DFT results

MACE-MPA-0 (machine-learned potential) gives ordered SnSe₀.₅Te₀.₅ (P6̄m2) a volume of 31 Å³/atom. PBE+D3(BJ) gives ordered NbS₀.₇₅Se₁.₂₅ (P3m1) (-3% biaxial strain parallel to (0001)) a volume of 19 Å³/atom. DFT (LDA) predicts that Ru2IrNi (P-6m2) has a DOS within ~0.2 eV of EF of 0.999 states/eV per atom. DFT-PBEsol predicts that RuHfSn₂O₆ (C2/m) has a volume of 13 Å³/atom. PET-MAD-S 1.6 (machine-learned potential) gives galena (lead(II) sulfide) (Fm3̄m) (+2.4% shear, axes [001] and [110]) (remark: without LO-TO splitting) a maximum zone-center phonon frequency (no LO-TO splitting) of 78 cm⁻¹. Experiment gives unstrained PbS (Fm-3m) a highest zone-centre phonon of 65.04 cm⁻¹ (300 K, zone-centre TO phonon). RPBE gives AuCoIn (P63/mmc) a computed E_gap of 0.0 eV. DFT-PBE gives WTi₄C₅ (R3̄m) a DOS within ~0.2 eV of EF of 0.251 states/eV per atom. DFT-PBEsol gives LuY₃O₆ (R3) (remark: doubtful) a hole effective mass (harmonic mean over directions) of 2.014 m0. DFT-PBE predicts that ordered Cd₀.₅Zn₀.₅S (P4̄m2) (-1.5% biaxial strain parallel to (001)) has a lattice parameter a of 3.939 angstrom, a unit-cell parameter c of 5.855 angstrom, a volumetric mass density of 4.421 g/cc, a mean nearest-neighbour (NN) spacing of 2.413 angstrom, a distance from cadmium to the closest atom in its first coordination shell of 2.545 angstrom and a largest Cd–ligand distance in the first coordination shell of 2.545 angstrom. MACE-MPA-0 (machine-learned potential) predicts that Hf₄Co₄Si₇ (I4/mmm) has a volume of 14 Å³/atom. r2SCAN+D3(BJ) gives magnesium tin nitride (MgSnN₂) (P3m1) (-3% biaxial strain parallel to (0001)) a computed lowest direct bandgap of 0.211 eV. As measured, unstrained MgSnN2 (alloy, Fm-3m) has a band gap of 2.3 eV. MACE-MPA-0+D3(BJ) (machine-learned potential) gives HfSeTe (P2/m) (-2.4% uniaxial strain along [100]) a lowest Γ-point phonon frequency excluding acoustic modes (imaginary reported as negative) of 53.49 cm⁻¹. PBE+U predicts that Co₂CaSi₂O₈ (P1) has a volume of 14 Å³/atom. DFT-PBEsol gives Zr4Al2CO (P312) a volumetric mass density of 5.676 g/cc, a mean nearest-neighbour (NN) spacing of 2.436 angstrom, a lattice parameter a of 5.612 angstrom and a unit-cell parameter c of 14.38 angstrom. DFT-PBEsol gives ordered Ta₀.₂₅Nb₀.₇₅C (C2/m) (3 GPa) a volume of 11 Å³/atom. SevenNet-l3i5 (machine-learned potential) gives SnCO₄ (Cc) (remark: without LO-TO splitting) a maximum zone-center phonon frequency (no LO-TO splitting) of 982 cm⁻¹. hybrid DFT (HSE06) predicts that titanium orthosilicate (TiSiO₄) (Cmmm) (+0.8% biaxial strain parallel to (001)) has a computed lowest direct bandgap of 2.645 eV. DFT-PBE gives NaBa6Sc (P-6m2) a lattice parameter a of 8.443 angstrom, a unit-cell parameter c of 6.875 angstrom, a volumetric mass density of 3.490 g/cc and a mean nearest-neighbour (NN) spacing of 4.138 angstrom. DFT (LDA) gives Cu₃Ir (Cmmm) (8 GPa) a volume of 12 Å³/atom. MACE-MPA-0 (machine-learned potential) gives ZrCuN₂ (R3̄m) a volume of 11 Å³/atom. DFT-PBEsol predicts that ordered AlAs₀.₅Sb₀.₅ (P3m1) (remark: doubtful: it includes the strain energy of another functional's geometry) has an E_f of -0.2 eV per atom. PET-OMat-S (machine-learned potential) predicts that alpha-germanium monotelluride has an elastic constant C44 of 23.71 GPa. DFT-PBE predicts that CoIrRu (Imm2) has a DOS within ~0.2 eV of EF of 1.141 states/eV per atom, a Fermi-surface average of vF of 3.810 10⁵ m/s, an electron spin polarization in an energy window around EF of -19.42 % and a max. atomic spin moment ms of 0.949 μB. Tersoff (force field) gives ordered Si₀.₅Ge₀.₅ (P2₁/m) a volume of 21 Å³/atom. PET-OMat-S (machine-learned potential) gives ordered Cd₀.₆₂₅Hg₀.₃₇₅S₀.₈₇₅Se₀.₁₂₅ (R3m) (+4.5% [0001] uniaxial strain, lateral dimensions fixed) an E(ε) − E(0) of 13.61 meV per atom and a longitudinal stress in uniaxial tension (+) or compression (−) of 3.509 GPa. DFT-PBEsol predicts that W₂InCuO₈ (P2) has a lattice parameter a of 4.779 angstrom, a unit-cell parameter b of 5.789 angstrom, a unit-cell parameter c of 4.986 angstrom, a volumetric mass density of 8.116 g/cc, a mean nearest-neighbour (NN) spacing of 1.899 angstrom and a ∠(a, c) of the conventional cell of 91.21 degrees. DFT-PBEsol predicts that Ti₂Hf₄CN₅ (P3̄m1) has an E_f of -1.7 eV per atom. HSE06@PBE predicts that Zn4Te2SSe (Amm2) (at 6 GPa) has a computed E_gap of 1.9 eV. DFT-PBEsol predicts that Bi₂Mg₂Ca (P3̄m1) has a B0 of 38 GPa. When Bi2Mg2Ca (P-3m1) is measured, the bulk modulus is 37 GPa (synchrotron XRD in a diamond anvil cell). DFT-PBEsol predicts that MoNb₂HfN₄ (P2/m) (+1% biaxial strain parallel to (001)) has a DOS within ~0.2 eV of EF of 0.288 states/eV per atom, an E(ε) − E(0) of 4.062 meV per atom and an average in-plane normal stress (+ tensile, − compressive) of 6.201 GPa. MS2 gives cubic perovskite yttrium orthoaluminate (remark: doubtful: it includes the strain energy of another functional's geometry) an energy difference ΔE with respect to the R3̄c phase of 102.2 meV per atom. DFT-PBE predicts that brownmillerite In₂Sr₂O₅ (Ima2) (uniaxially strained by -3% along [001]) has a volume of 16 Å³/atom. In experiments on unstrained In2Sr2O5 (Ima2), the volume is 15.46 Å³/atom (diffraction).